r²SCAN run on LaCoPdSb2 (space group Cmme), Mn substituting for Co, 1 in 6 (remark: doubtful) finished: lattice constant a = 6.499 Å, lattice constant b = 6.516 Å, lattice constant c = 10.13 Å, mean distance from the doped site to its 5 nearest neighbours = 2.662 Å, change in volume per atom = 1.908 %
r²SCAN run on orthorhombic Pb₃SnSe₃Te (space group Amm2, no. 38) finished: lattice constant a = 4.404 Å, lattice constant b = 12.47 Å, lattice constant c = 8.807 Å
r²SCAN run on Ge-I finished: lattice constant a = 5.677 Å, density = 5.275 g/cm³, mean distance to the nearest neighbour = 2.458 Å, mean distance from Ge to its 4 nearest neighbours = 2.458 Å; vs lab value: a = 5.65 Å (diamond, 290 K), density 5.32 g/cm³ (α)
r²SCAN run on La3RhAg2In3 (space group P31m) finished: lattice constant a = 7.628 Å, lattice constant c = 4.489 Å
r²SCAN run on cubic zirconium telluride Zr₇Te (space group Fm3̄m, no. 225) finished: lattice constant a = 8.973 Å
PBEsol run on hexagonal yttrium gold silicide YAuSi (space group P6₃mc, no. 186), substitutional lanthanum impurity at the yttrium site, 1 in 8 finished: lattice constant a = 4.260 Å, lattice constant c = 7.758 Å, mean distance from the doped site to its 12 nearest neighbours = 3.183 Å, change in volume per atom = 1.729 %
r²SCAN run on HfGe3Si2N8 (space group C2/m), C substituting for N (next to 1 Ge, 1 Hf and 2 Si), 1 in 16 finished: lattice constant a = 10.07 Å, lattice constant b = 5.841 Å, lattice constant c = 5.870 Å, mean distance from the doped site to its 4 nearest neighbours = 2.006 Å, change in volume per atom = 0.663 %
r²SCAN run on Ba2GeBi2 (space group C2/m) finished: lattice constant a = 13.07 Å, lattice constant b = 4.640 Å, lattice constant c = 13.31 Å, density = 6.774 g/cm³, mean distance to the nearest neighbour = 3.052 Å, β of the conventional cell = 111.6 °
PBEsol run on orthorhombic Ba₂MgAg₃Zn₄ intermetallic (space group C222, no. 21) finished: lattice constant a = 6.295 Å, lattice constant b = 6.305 Å, lattice constant c = 11.51 Å
r²SCAN run on orthorhombic ordered In₀.₅Ga₀.₅P₀.₇₅As₀.₂₅ (space group Amm2, no. 38), substitutional titanium impurity at the indium site, 1 in 8 finished: lattice constant a = 4.027 Å, lattice constant b = 8.001 Å, lattice constant c = 11.59 Å, mean distance from the doped site to its 4 nearest neighbours = 2.465 Å, change in volume per atom = -0.771 %
PBEsol run on Cu2Cr3TaS8 (space group P2/m) (remark: not the ground state) finished: lattice constant a = 5.698 Å, lattice constant b = 6.772 Å, lattice constant c = 5.839 Å
r²SCAN run on cubic Ti₃HfCN₃ (space group Pm3̄m, no. 221) finished: lattice constant a = 4.344 Å
r²SCAN run on hexagonal YHg₃ intermetallic (space group P6₃/mmc, no. 194) finished: lattice constant a = 6.618 Å, lattice constant c = 4.930 Å; vs lab value: a = 6.544, c = 4.873 Å (Mg3Cd type, hexagonal, powder X-ray diffraction)
HSE06 run on fergusonite LuNbO4 (space group C2/c), Se substituting for O (3-fold site), 1 in 16 finished: lattice constant a = 7.226 Å, lattice constant b = 11.22 Å, lattice constant c = 5.125 Å, mean distance from the doped site to its nearest neighbour = 2.472 Å, change in volume per atom = 7.248 %
HSE06 run on rhombohedral ordered Mg₀.₄Cd₀.₆S₀.₆Se₀.₄ (space group R3m, no. 160) finished: lattice constant a = 4.171 Å, lattice constant c = 51.26 Å, density = 4.129 g/cm³, mean distance to the nearest neighbour = 2.538 Å, shortest distance between two atoms = 2.453 Å
r²SCAN run on hexagonal Nb₂Cu₃Al intermetallic (space group P6₃/mmc, no. 194) finished: lattice constant a = 4.956 Å, lattice constant c = 7.930 Å
r²SCAN run on Ti₄AlN₃ MAX phase, substitutional arsenic impurity at the aluminum site, 25% As finished: lattice constant a = 3.003 Å, lattice constant c = 22.97 Å, mean distance from the doped site to its 12 nearest neighbours = 2.791 Å, change in volume per atom = -0.370 %
r²SCAN run on rhombohedral ordered In₀.₇₅Al₀.₂₅Sb (space group R3m, no. 160), substitutional phosphorus impurity at the antimony site (site 4 of 4), 1 in 16 finished: lattice constant a = 4.540 Å, lattice constant c = 44.45 Å, mean distance from the doped site to its 4 nearest neighbours = 2.622 Å, change in volume per atom = -1.901 %
r²SCAN run on Cd3HgZn2Se6 (space group Cm) finished: lattice constant a = 15.60 Å, lattice constant b = 4.214 Å, lattice constant c = 10.16 Å
HSE06+D3 run on ReTe2 (space group P-1) finished: lattice constant a = 6.969 Å, lattice constant b = 7.094 Å, lattice constant c = 7.439 Å, density = 9.654 g/cm³, mean distance to the nearest neighbour = 2.632 Å, mean spacing of the layers = 7.021 Å; vs lab value: ReTe2 (orthorhombic, Pbca): density 9.712 g/cm³ (calculated from lattice constants)
r²SCAN run on monoclinic Sn₂Ge₃C (space group Cm, no. 8) finished: lattice constant a = 13.20 Å, lattice constant b = 11.86 Å, lattice constant c = 11.28 Å
r²SCAN run on cubic BaZrO₃ (space group Pm3̄m, no. 221), substitutional lithium impurity at the zirconium site, 1 in 8 finished: lattice constant a = 4.201 Å, mean distance from the doped site to its 6 nearest neighbours = 2.153 Å, change in volume per atom = -0.315 %
r²SCAN run on monoclinic Ti₃TaAl₄ intermetallic (space group C2/m, no. 12), substitutional zinc impurity at the aluminum site (site 1 of 2), 1 in 16 finished: lattice constant a = 9.896 Å, lattice constant b = 5.620 Å, lattice constant c = 4.953 Å, mean distance from the doped site to its 12 nearest neighbours = 2.831 Å, change in volume per atom = -0.312 %
HSE06 run on delafossite CuGaO2 (space group R-3m), Sb substituting for Ga, 25% Sb finished: lattice constant a = 3.140 Å, lattice constant c = 17.17 Å, mean distance from the doped site to its 6 nearest neighbours = 2.233 Å, change in volume per atom = 10.73 %
r²SCAN run on tetragonal IrNi₃CuAl₅ intermetallic (space group P4mm, no. 99) finished: lattice constant a = 2.913 Å, lattice constant c = 14.53 Å
r²SCAN run on orthorhombic Mg₄La₂PtPd intermetallic (space group Amm2, no. 38) finished: lattice constant a = 8.340 Å, lattice constant b = 4.319 Å, lattice constant c = 10.48 Å
r²SCAN run on Chevrel-phase Mo₃Se₄, substitutional copper impurity at the molybdenum site, 1 in 12 finished: lattice constant a = 9.707 Å, lattice constant c = 11.15 Å, mean distance from the doped site to its 9 nearest neighbours = 2.658 Å, change in volume per atom = -2.705 %
r²SCAN run on cubic TaMnCoGa intermetallic (space group F4̄3m, no. 216) finished: lattice constant a = 5.898 Å
r²SCAN run on trigonal platinum germanide Pt₂Ge (space group P31m, no. 157), substitutional rhodium impurity at the germanium site (site 1 of 2), 1 in 9 finished: lattice constant a = 6.836 Å, lattice constant c = 3.467 Å, mean distance from the doped site to its 9 nearest neighbours = 2.663 Å, change in volume per atom = 0.735 %
r²SCAN run on rhombohedral TlCoB₂O₆ (space group R3̄, no. 148) finished: lattice constant a = 4.693 Å, lattice constant c = 15.02 Å
r²SCAN run on tetragonal ordered Mo₀.₅W₀.₅O₃ (space group P4mm, no. 99), substitutional niobium impurity at the tungsten site, 1 in 4 finished: lattice constant a = 5.318 Å, lattice constant c = 4.027 Å, mean distance from the doped site to its 5 nearest neighbours = 1.932 Å, change in volume per atom = 1.187 %
r²SCAN run on Pt3Ag2 (space group R-3m) finished: lattice constant a = 2.782 Å, lattice constant c = 35.49 Å, density = 16.78 g/cm³, mean distance to the nearest neighbour = 2.782 Å, shortest distance between two atoms = 2.782 Å